Formula  Symmetry  System  Method  Remark  Result  measured
Si₄C  Imma, no. 74  -  PET-MAD-S 1.6 (machine-learned potential)  -  ΔEf 0.49 eV atom⁻¹  -
As2Sb2Se3Te3  Cm  -  PBE+D3(BJ)  -  ΔEf -0.08 eV atom⁻¹  -
rutile-type calcium bromide  P4₂/mnm, no. 136  at 1 GPa  PBE  -  calculated bandgap energy 4.41 eV  -
Mo₃TlTe₃  P6₃/m, no. 176  -  SevenNet-l3i5 (machine-learned potential)  -  volume per atom 27.2 Å³ per atom  volume = 25.20 Å³/atom (diffraction)
ZrTiSeS₃O₂  -  sheet, +1% biaxial strain in its plane  HSE06  -  calculated lowest direct bandgap 1.752 eV  -
Pb₂CuTeO₆  I4/m, no. 87  -1% biaxial strain in the (001) plane  HSE06  -  calculated bandgap energy 2.86 eV  -
NiIr  Fd3̄m, no. 227  -  MS2  doubtful: the average over energy may be far from the value at the Fermi level itself, and can even change the other way  DOS within ~0.4 eV of EF 0.962 states/eV per atom  -
YGaAlN₃  Cm, no. 8  -  revPBE  -  effective mass of electrons 0.64 mₑ  -
selenium  P3₁21, no. 152  +3% biaxial strain in the (0001) plane  PBE+D3(BJ)  -  energy difference ΔE with respect to the unstrained lattice 3.421 meV per atom; direction-averaged in-plane stress σip (positive for tension) 0.772 GPa  -
CrTiHfN₃  P3m1, no. 156  -1.2% uniaxial strain along [0001]  SevenNet-l3i5 (machine-learned potential)  -  volume per atom 10.0 Å³ per atom  -
Mn₅CuSe₆  R3̄, no. 148  -  rSCAN  not the ground state  magnetic moment per atom 1.98 μB per atom  -
ScAlIn₂O₆  R3, no. 146  +2.4% biaxial strain in the (10-10) plane, other dimensions held  PBEsol  -  energy difference ΔE with respect to the unstrained lattice 14.49 meV per atom; direction-averaged in-plane stress σip (positive for tension) 8.646 GPa  -
HgSiNP  P3m1, no. 156  -  PBEsol  doubtful: the gap is so narrow that the bands may be crossed or inverted  calculated bandgap energy 0.07 eV  -
Sr₄AuInN₂  Amm2, no. 38  +3.6% uniaxial strain along [100], other dimensions held  PBEsol  -  mean nearest-neighbour distance 2.646 angstrom; minimum first-shell coordination distance d_min of In 2.949 angstrom; largest In–ligand distance in the first coordination shell 2.949 angstrom  -
Au₂BiSbSe₄  Cc, no. 9  -  PBEsol  -  calculated lowest direct bandgap 0.995 eV  -
tantalum disulfide  -  sheet, +3.2% biaxial strain in its plane  BLYP  -  vacuum work function 4.93 eV  -
Cs₃BrI₂  I4/mmm, no. 139  -  PBEsol  -  hole effective mass (harmonic mean over directions) 1.129 mₑ; modulus of rigidity (Hill average) 4.76 GPa; Young's modulus (Voigt–Reuss–Hill average) 12.41 GPa; elastic stiffness constant C11 16.58 GPa; elastic stiffness constant C12 11.95 GPa  -
cubic Laves phase ScFe₂  -  -  SevenNet-l3i5 (machine-learned potential)  without LO-TO splitting  highest phonon wavenumber at q = 0 (without LO–TO splitting) 341 cm-1  -
Ta₂NbPS₁₀  Pmm2, no. 25  -  LDA  doubtful: the cell's symmetry or starting geometry may have kept it from a lower structure  DOS within ~0.4 eV of EF 0.427 states/eV per atom  -
AgZn₃  P6̄m2, no. 187  +3.6% biaxial strain in the (0001) plane  PBE  -  calculated bandgap energy 0.00 eV  unstrained Ag0.25Zn0.75 (alloy, P63/mmc): band gap = 0 eV (a metal, no gap)
zinc carbonate  R3̄c, no. 167  on the lattice of CdCO3  GLLB-SC  -  calculated bandgap energy 4.30 eV  -
InGa₃TeSe₃  P3m1, no. 156  at 1.5 GPa  PBE+D3(BJ)  -  a-axis lattice constant 3.857 angstrom; c-axis lattice parameter 16.01 angstrom; density ρ 5.544 g/cc; mean nearest-neighbour distance 2.526 angstrom; minimum first-shell coordination distance d_min of Te 2.768 angstrom; largest Te–ligand distance in the first coordination shell 2.768 angstrom  -
Ge₅Si  Imm2, no. 44  +1.5% biaxial strain in the (001) plane, other dimensions held  GFN1-xTB (tight binding)  without LO-TO splitting  highest phonon wavenumber at q = 0 (without LO–TO splitting) 290 cm-1  -
TaNbMoP₃  R3, no. 146  -  SevenNet-0 (machine-learned potential)  -  ΔEf -0.82 eV atom⁻¹  -